DFT results

With GGA-PBE, we obtain for BaPbZr2O6 (P4/mmm) (-1% biaxial strain in the (001) plane) a mean electron mass of 0.89 electron masses. With GGA-PBEsol, we obtain for rhombohedral BaO3Ti (R3m) (under uniaxial strain of +0.8% in the [0001] direction) (remark: doubtful) a hole mass (harmonic mean over directions) of 1.163 m_e. Calculations on FeNiSi4 (P4/mmm) with LDA yield a density of states within about 0.2 eV of the Fermi level of 0.436 states/eV per atom. Calculations on alpha-Sn (Fd-3m) with GGA-PBEsol yield a density of 5.634 g/cm³, a mean distance to the nearest neighbour of 2.833 Å, a lattice constant a of 6.541 Å and a mean distance from the Sn site to its 4 nearest neighbours of 2.833 Å. In experiments on it, the density is 5.7 g/cm³ (grey (diamond structure)) and a = 6.49 Å (293 K, semiconducting tin). With r²SCAN, we obtain for 4H-CSi (P63mc) (under uniaxial strain of +1% in the [0001] direction) (remark: without LO-TO splitting) a top optical phonon of 913 cm⁻¹. As measured, unstrained CSi (3-layer polytype, F-43m) has a highest zone-centre phonon of 795 cm⁻¹ (Raman). Calculations on Au2CuIn (P4/mmm) ((001) in-plane biaxial strain of +2%) with PET-MAD-S 1.6 (machine-learned potential) yield a volume of 17.1 Å³ per atom. Calculations on Co8Fe2MnNi (Cmm2) ((001) in-plane biaxial strain of -1.2%) with GGA-PBE yield a net moment of 1.77 μB per atom. With MACE-MPA-0+D3(BJ) (machine-learned potential), we obtain for O2Ti (P42/nmc) (at a pressure of 2 GPa) a lowest optical phonon at the zone centre (negative if imaginary) of -54.94 cm⁻¹. Calculations on AgAlC2O6 (R-3) with BLYP (remark: doubtful) yield a hole mass (harmonic mean over directions) of 3.140 m_e. With GGA-PBEsol, we obtain for GeIn2O8Zn3 (Cm) a density of 6.296 g/cm³, a mean distance to the nearest neighbour of 1.953 Å, a lattice constant a of 17.21 Å, a lattice constant b of 3.320 Å, a lattice constant c of 5.817 Å and a β of the conventional cell of 96.34 °. With PET-OMAD-S (machine-learned potential), we obtain for Ag2I3 (R-3c) an elastic constant C44 of 3.04 GPa, a Poisson's ratio (Hill average) of 0.428, a longitudinal speed of sound in a polycrystal of 2.546 km/s, a transverse speed of sound in a polycrystal of 0.902 km/s and an elastic Debye temperature of 97.98 K. With HSE06, we obtain for O6Pb2TiZr (P4/mmm) a theoretical band gap of 2.91 eV.